| Formula | Symmetry | Theory | Remark | Result | experiment |
|---|---|---|---|---|---|
| bilayer VCl3 | - | r2SCAN+rVV10 | this method failed a lab check: normal stiffness | interfacial normal stiffness 51.3 GPa/nm | - |
| rhombohedral gallium oxide (0001) deposited on magnesium titanate (0001) | - | r2SCAN+rVV10 with HSE06 band edges | - | VBO (Ga2O3 − MgTiO3) 0.779 eV; CBO (Ga2O3 − MgTiO3) 0.147 eV | - |
| monolayer ZrSe3 on Ca2N | - | r2SCAN+rVV10 with HSE06 band edges | the sheet didn't stay whole; this method failed a lab check: a barrier's change between two contacts, against spectra | Schottky barrier height for electrons 0.205 eV; Schottky barrier height for holes 1.02 eV | - |
| Ag1 Al1 O2 | No. 194 | an optimally tuned hybrid with spin-orbit coupling | - | theoretical band gap 3.60 eV | Ag1 Al1 O2 (Pna21): band gap 2.83 eV |
| copper(111) coating on anti-anatase-structured dimolybdenum nitride (101) | - | r2SCAN+rVV10 | - | reversible work per unit area to separate the interface into two free surfaces 2.74 J/m²; adhesion energy W_ad (capped at twice the metal's surface energy) 2.74 J/m²; Young–Dupré contact angle 61.3 deg; interfacial distance 1.77 Å | - |
| P63mc ZnO(11-20) on F-43m AlAs(110) | - | r2SCAN+rVV10 with HSE06 band edges | - | VBO (ZnO − AlAs) -1.81 eV; CBO (ZnO − AlAs) -1.27 eV | - |
| TiN(001) on CeO2(111) (fluorite structure) | - | r2SCAN+rVV10 with HSE06 band edges | - | Schottky barrier height for electrons 0.715 eV | - |
| tungsten mononitride (0001)/thulium oxysulfide (0001) interface | - | r2SCAN+rVV10 with HSE06 band edges | this method failed a lab check: a barrier's change between two metals on one substrate; 4f levels left out | Schottky barrier height for electrons 1.46 eV; Schottky barrier height for holes 2.68 eV | - |
| Cu3Au(111) coating on ζ-Fe2N-structured dimolybdenum carbide (110) | - | r2SCAN+rVV10 | - | reversible work per unit area to separate the interface into two free surfaces 3.27 J/m²; adhesion energy W_ad (capped at twice the metal's surface energy) 3.26 J/m²; Young–Dupré contact angle 0 deg; interfacial distance 1.77 Å | - |
| magnesium selenide (100)/silicon(100) junction | - | r2SCAN+rVV10 | - | work per unit area to separate the interface into two free surfaces 0.814 J/m²; closest atomic contact across the interface 2.72 Å; interfacial dipole -1.21 eV | - |
| I4/mmm K2HgO2(001) on F-43m InP(100) | - | r2SCAN+rVV10 with HSE06 band edges | - | VBO (K2HgO2 − InP) -0.673 eV; CBO (K2HgO2 − InP) 1.23 eV | - |
| indium phosphide/InGaAs (81.25% In) heterojunction on a (001) InP substrate | - | HSE06+SOC | - | CBO (In0.8125Ga0.1875As − InP) -0.429 eV; VBO (InP − In0.8125Ga0.1875As) -0.534 eV; theoretical band gap E_g of InP 1.38 eV; theoretical band gap E_g of In0.8125Ga0.1875As 0.421 eV | - |
| ScPt3(111)/gold(111) junction | - | r2SCAN+rVV10 | - | work per unit area to separate the interface into two free surfaces 3.31 J/m²; closest atomic contact across the interface 2.83 Å; contact potential -0.366 eV | - |
| nickel monoboride (010)/barium sulfide (100) interface | - | r2SCAN+rVV10 with HSE06 band edges | this method failed a lab check: a barrier's change between two metals on one substrate | Schottky barrier height for electrons 1.21 eV; Schottky barrier height for holes 1.85 eV | - |
| R-3m Cs2O(0001) on Fm-3m ZrO2(111) | - | r2SCAN+rVV10 | - | work per unit area to separate the interface into two free surfaces 0.323 J/m²; closest atomic contact across the interface 3.23 Å; interfacial dipole -1.52 eV | - |
| Co8 Si1 | No. 139 | DFT-r2SCAN | - | adhesion work on the Ru(0001) surface (r2SCAN meta-GGA) 4.14 J/m² | - |
| titanium carbide (100)/BeO2H2(011) junction | - | r2SCAN+rVV10 | - | closest atomic contact across the interface 2.15 Å; interfacial dipole 1.53 eV | - |
| molybdenum diselenide (0001) deposited on bismuth oxyselenide (112) | - | r2SCAN+rVV10 with HSE06 band edges | - | VBO (MoSe2 − Bi2O2Se) 0.0522 eV; CBO (MoSe2 − Bi2O2Se) 0.505 eV | - |
| copper germanium selenide (010)/barium orthotitanate (10-1) junction | - | r2SCAN+rVV10 | - | work per unit area to separate the interface into two free surfaces 1.07 J/m²; closest atomic contact across the interface 1.79 Å; interfacial dipole 2.97 eV | - |
| Fm-3m AgBr(100) on I41/amd Mg2NF(001) | - | r2SCAN+rVV10 | - | work per unit area to separate the interface into two free surfaces 1.11 J/m²; closest atomic contact across the interface 2.36 Å; interfacial dipole 1.39 eV | - |
| Pn-3m Ag2O(110) on I-42d CuAlSe2(110) | - | r2SCAN+rVV10 | - | work per unit area to separate the interface into two free surfaces 1.39 J/m²; closest atomic contact across the interface 1.71 Å; interfacial dipole -0.0584 eV | - |
| indium tantalate (010)/nickel titanate (10-11) junction | - | r2SCAN+rVV10 | - | work per unit area to separate the interface into two free surfaces 1.27 J/m²; closest atomic contact across the interface 2.04 Å; interfacial dipole -0.113 eV | - |
| lithium(110)/titanium monoboride (210) junction | - | r2SCAN+rVV10 | - | work per unit area to separate the interface into two free surfaces 1.95 J/m²; closest atomic contact across the interface 2.23 Å; contact potential -1.11 eV | - |
| cadmium selenide (10-10) with a beryllium overlayer | - | r2SCAN with HSE06 band edges | this method failed a lab check: a barrier's change between two contacts on one III–V crystal; this method failed a lab check: a barrier's change between two nitrides or other such compounds on Si or Ge | Schottky barrier height for electrons -0.216 eV; Schottky barrier height for holes 1.63 eV | - |
| zinc tungstate (010) deposited on cubic gallium nitride (110) | - | r2SCAN+rVV10 with HSE06 band edges | - | VBO (ZnWO4 − GaN) -1.71 eV; CBO (ZnWO4 − GaN) -0.367 eV | - |
| Cu(111) on La2SiO5(−101) (X1 oxyorthosilicate structure) | - | r2SCAN+rVV10 | - | interfacial distance 1.98 Å | - |
| antimony telluride (0001)/hexagonal cadmium selenide (0001)A junction | - | r2SCAN+rVV10 | - | work per unit area to separate the interface into two free surfaces 0.355 J/m²; closest atomic contact across the interface 3.19 Å; interfacial dipole -0.473 eV | - |
| platinum(111)/tellurium trioxide (0001) junction | - | r2SCAN+rVV10 | this method failed a lab check: work of separation | work per unit area to separate the interface into two free surfaces 2.40 J/m² | - |
| trigonal lanthanum oxide (0001) deposited on Bi2GeTe4(0001) | - | r2SCAN+rVV10 with HSE06 band edges | - | VBO (La2O3 − Bi2GeTe4) -1.81 eV; CBO (La2O3 − Bi2GeTe4) 3.12 eV | - |
| hafnium digermanide (010)/strontium orthotitanate (001) junction | - | r2SCAN+rVV10 | this method failed a lab check: work of separation | work per unit area to separate the interface into two free surfaces 2.31 J/m² | - |
| Zr5Te6(11-20)/Ca3BiN(110) junction | - | r2SCAN+rVV10 | this method failed a lab check: work of separation | work per unit area to separate the interface into two free surfaces 1.16 J/m² | - |
| Immm V3B4(001) on Pnma TiSi(210) | - | r2SCAN+rVV10 | - | work per unit area to separate the interface into two free surfaces 3.85 J/m²; closest atomic contact across the interface 2.17 Å; contact potential -0.673 eV | - |